rev-vdW-DF2 run on WReS2Se2 in P-6m2 finished: formation energy from the elements = -0.46 eV atom⁻¹
LAK run on AlB3N2As2 in R3m finished: density of states within about 0.2 eV of the Fermi energy = 0.018 states/eV per atom
rigid-ion Morse (force field) run on ordered Ti0.5Zr0.5O2 in R-3m, 5 GPa finished: atomic volume = 10.3 Å3/atom
PBEsol run on Dy2IrNi in Fm-3m, uniaxially strained by +0.5% along [001] finished: atomic volume = 18.6 Å3/atom
HSE06@PBE run on YTaO4 in P-4m2, at 6 GPa finished: calculated lowest direct band-gap energy E_dir = 4.756 eV; vs lab value: YTaO4 (C2/c) at ambient pressure: band gap = 5.0 eV (transmittance)
PBEsol run on LaPtBi in P-6m2, 2 GPa finished: unit cell dimension a = 4.653 Å, lattice constant c = 4.026 Å, volumetric mass density = 11.94 g cm⁻³, mean distance to the closest neighbouring atom = 2.910 Å, La-site bond length averaged over the 12 nearest neighbours = 3.357 Å
r²SCAN run on Sc2Cd3SnO8 in Cm, uniaxially strained by +3% along [001] finished: effective mass of electrons = 0.33 m₀
PBE run on MgCdS2 in R-3m, +0.75% biaxial strain in the (0001) plane finished: hole effective mass (harmonic mean over directions) = 0.692 m₀, elastic strain energy = 0.798 meV atom⁻¹, mean in-plane stress σ∥ (positive = tensile) = 1.030 GPa
rev-vdW-DF2 run on HfSSe in P3m1 finished: atomic volume = 23.5 Å3/atom
PET-OMAD-S (machine-learned potential) run on SnHfSiO6 in P2, +3% uniaxial strain along [010], other dimensions held finished: elastic strain energy = 5.704 meV atom⁻¹, uniaxial tensile stress (negative in compression) = 3.047 GPa
PBE+D4 run on KNaBr3 in R-3c finished: density of states within about 0.2 eV of the Fermi energy = 1.220 states/eV per atom
r²SCAN run on MnAl3 in Pm-3m (remark: doubtful; without LO-TO splitting) finished: top zone-centre optical mode = 357 cm^-1
r²SCAN run on BaAl4 in I4/mmm, uniaxially strained by -0.75% along [001] finished: calculated VBM–CBM gap = 0.00 eV
mBJ run on BeCd2ZnSe4 in Pm finished: hole effective mass (harmonic mean over directions) = 0.533 m₀
LAK run on Ni4N in P-43m finished: density of states within about 0.2 eV of the Fermi energy = 0.828 states/eV per atom
SevenNet-0 (machine-learned potential) run on Sc3AlO6 in Cm finished: formation energy from the elements = -3.35 eV atom⁻¹
HSE06 run on WPI, two-dimensional crystal finished: calculated VBM–CBM gap = 0.00 eV
PET-OMat-S (machine-learned potential) run on Nb4Zn3Ga6Si3 in Pmm2 finished: bulk modulus B = 124 GPa
PBE run on ordered Sn0.5Si0.5O2 in C2 finished: unit cell dimension a = 9.139 Å, unit-cell parameter b = 5.269 Å, lattice constant c = 9.181 Å, volumetric mass density = 3.168 g cm⁻³, mean distance to the closest neighbouring atom = 1.768 Å, conventional unit-cell parameter β = 91.69 deg
LDA run on MnP-type NiSi in Pnma, biaxially strained by -3% in the (001) plane (remark: doubtful) finished: elastic strain energy = 23.78 meV atom⁻¹
r2SCAN+rVV10 run on Li4GeSiS6 in Cm (remark: doubtful: it includes the strain energy of another functional's geometry) finished: formation energy from the elements = -1.16 eV atom⁻¹
PET-OMAD-S+D3(BJ) (machine-learned potential) run on In3GaSe3S in P3m1, biaxially strained by -1% in the (0001) plane finished: elastic strain energy = 1.515 meV atom⁻¹, mean in-plane stress σ∥ (positive = tensile) = -0.970 GPa
vdW-DF-cx run on ordered Hf0.5Ti0.5C in R-3m, biaxially strained by -2.25% in the (0001) plane, cell otherwise fixed finished: calculated VBM–CBM gap = 0.00 eV
PBEsol run on Ca3Cu2O4Cl2 in I4/mmm, uniaxially strained by -2.4% along [001] finished: atomic volume = 13.8 Å3/atom
PBE run on Fe5Co2 in Fmmm, +2.4% biaxial strain in the (001) plane finished: density of states within about 0.2 eV of the Fermi energy = 0.798 states/eV per atom, spin polarization near EF = -26.45 %, largest on-site spin moment = 2.685 μB, elastic strain energy = 12.35 meV atom⁻¹, mean in-plane stress σ∥ (positive = tensile) = 6.876 GPa
PBE run on NbSe2, two-dimensional crystal, uniaxial strain εyy = +1.5%, y in-plane and ⊥ shortest lattice vector (remark: without LO-TO splitting) finished: top zone-centre optical mode = 282 cm^-1
PBEsol run on K2Sn2Se5 in C2/c finished: hole effective mass (harmonic mean over directions) = 0.996 m₀
HSE06@PBE run on anti-Ruddlesden-Popper Ba4Sb2O in I4/mmm finished: calculated lowest direct band-gap energy E_dir = 1.215 eV
PBE run on monteponite (CdO) finished: maximum phonon frequency at Γ (simulation cell) = 421.0 cm^-1
PBEsol run on Pb2ZrTiO6 in Amm2, biaxially strained by +0.75% in the (001) plane finished: atomic volume = 13.5 Å3/atom
PET-MAD-S 1.6 (machine-learned potential) run on ZnGeAs2 in P-4m2 finished: atomic volume = 22.6 Å3/atom; vs lab value: ZnGeAs2 (I-42d): volume = 22.40 Å³/atom (diffraction)
PBEsol run on Ni4AuCuSn2 in R-3m, biaxially strained by +3% in the (0001) plane finished: atomic volume = 14.1 Å3/atom